Computed values

Compound & Space group & System & measured & Method & Remark & Mean atomic volume [Å³/atom] \\
\hline
CdHg$_2$Te$_3$ & #44 & - & - & PBEsol & - & 34.5 \\
ordered W$_{0.5}$Mo$_{0.5}$S$_2$ & #187 & - & - & LDA & - & 17.1 \\
AgTaS3 & R3c & - & AgTaS3 (Cmc21): volume 18.39 Å³/atom (diffraction) & PBEsol & - & 19.6 \\
PtCo3Ge2Si2 & Pm & -2% uniaxial strain along [001] & - & PET-OMat-S (machine-learned potential) & - & 13.4 \\
CoCuAl2 & P4/mmm & at 8 GPa & - & SevenNet-l3i5 (machine-learned potential) & - & 12.2 \\
rorisite (CaClF) & #129 & +1.2% biaxial strain in the (100) plane & unstrained CaClF (P4/nmm): volume 17.23 Å³/atom (diffraction) & AM05 & - & 17.4 \\
ordered SnSe$_{0.75}$S$_{0.25}$ & #221 & +2.4% biaxial strain in the (111) plane & - & SevenNet-0 (machine-learned potential) & - & 27.5 \\
MoN$_2$Ti & #194 & - & - & PET-OMAD-S (machine-learned potential) & - & 9.6 \\
ordered Sc$_{0.8}$In$_{0.2}$N & #166 & - & - & MACE-MPA-0 (machine-learned potential) & - & 11.8 \\
MoPb$_2$ & #181 & -2.25% uniaxial strain along [1-100] & - & PBEsol & - & 21.2 \\
Al$_4$CoRhRu$_2$ & #123 & - & - & PBE & - & 13.1 \\
BaO$_6$PbZr$_2$ & #25 & - & - & PBE & - & 15.1 \\
CoMo$_3$ & #223 & - & - & PET-OMat-S (machine-learned potential) & - & 14.5 \\
Al$_2$N$_7$Sc$_5$ & #12 & -1.5% biaxial strain in the (001) plane & - & PBEsol & - & 10.2 \\
rhombohedral lanthanum chromium oxide & - & - & volume 11.79 Å³/atom (diffraction) & PBE & not the ground state & 12.0 \\
AuCuHf$_2$Zr$_2$ & #12 & -3% biaxial strain in the (010) plane & - & PBEsol & - & 18.8 \\
ordered Hg$_{0.5}$Zn$_{0.5}$Se & #156 & +0.8% biaxial strain in the (0001) plane & - & SevenNet-0 (machine-learned potential) & - & 27.3 \\
IrPtSi$_4$ & #166 & at 2 GPa & - & r2SCAN & - & 15.4 \\
NbO$_6$Pb$_2$Sc & #25 & -0.8% uniaxial strain along [010] & - & TPSS & - & 13.9 \\
PdNiSi2 & P4mm & - & - & PET-OMat-S (machine-learned potential) & - & 13.0 \\
Co$_2$NiSi$_6$ & #164 & at 4 GPa & - & MACE-MPA-0 (machine-learned potential) & - & 12.8 \\
AsSSbTe$_2$ & #160 & at 3 GPa & - & LDA & - & 24.3 \\
ordered TaAs$_{0.5}$P$_{0.5}$ & #44 & +0.5% biaxial strain in the (001) plane & - & PBE & - & 16.8 \\
O$_6$Se$_2$Sn & #205 & +0.75% uniaxial strain along [001] & - & r2SCAN & - & 15.5 \\
ordered In$_{0.2}$Ga$_{0.2}$Al$_{0.6}$Sb & #44 & - & - & PET-MAD-S 1.6 (machine-learned potential) & - & 30.5 \\
Pd$_2$Si & #225 & - & Pd2Si (P-62m): volume 13.94 Å³/atom (diffraction) & PBE & - & 15.7 \\
demicheleite-(Br) (BiSBr) & Pnma & - & volume 26.00 Å³/atom (diffraction) & PBE+D3 & - & 27.8 \\
CoPdSi$_4$ & #123 & +2.25% biaxial strain in the (001) plane & - & r2SCAN & - & 14.2 \\
Co$_3$Cu$_2$Ni$_3$ & #166 & at 5 GPa & - & PET-OMat-S (machine-learned potential) & - & 10.9 \\
Cd$_5$MgS$_3$Se$_3$ & #6 & - & - & MACE-MPA-0 (machine-learned potential) & - & 27.7 \\
alpha-cristobalite O$_2$Si & - & - & volume 14.11 Å³/atom (10 K, diffraction) & Vashishta (force field) & - & 13.5 \\
ordered Ta$_{0.5}$Nb$_{0.5}$C & #174 & - & - & PET-OMAD-S (machine-learned potential) & - & 12.0 \\